Calculated properties

PET-OMAD-S (machine-learned potential) predicts that Ti3VSi2Ge2 (space group No. 47) (remark: without LO-TO splitting) has a highest zone-center phonon of 362 cm⁻¹.
r2SCAN+D3(BJ) gives trigonal Te (space group P3121) (remark: without LO-TO splitting) a highest zone-center phonon of 138 cm⁻¹. In experiments on Te (P3121), the highest zone-centre phonon is 142 cm⁻¹ (crystalline tellurium, Raman scattering).
SevenNet-l3i5 (machine-learned potential) gives a sheet of In2TeSe (+1% uniaxial strain in its plane, at right angles to a shortest lattice vector) (remark: without LO-TO splitting) a highest zone-center phonon of 193 cm⁻¹.
MACE-MPA-0 (machine-learned potential) gives Ta2VMn (space group No. 10) (remark: without LO-TO splitting) a highest zone-center phonon of 227 cm⁻¹.
DFT (PBEsol) gives MgCdSSe (space group No. 25) (biaxially strained by -2% in the (001) plane) (remark: without LO-TO splitting) a highest zone-center phonon of 334 cm⁻¹.
SevenNet-0 (machine-learned potential) gives Ag2SnCSiO7 (space group No. 11) (remark: without LO-TO splitting) a highest zone-center phonon of 1556 cm⁻¹.
SevenNet-l3i5 (machine-learned potential) predicts that TiCuSb (space group P63/mmc) (remark: without LO-TO splitting) has a highest zone-center phonon of 200 cm⁻¹.
DFT (PBEsol) gives Si3GeSn2 (space group No. 119) (remark: without LO-TO splitting) a highest zone-center phonon of 367 cm⁻¹.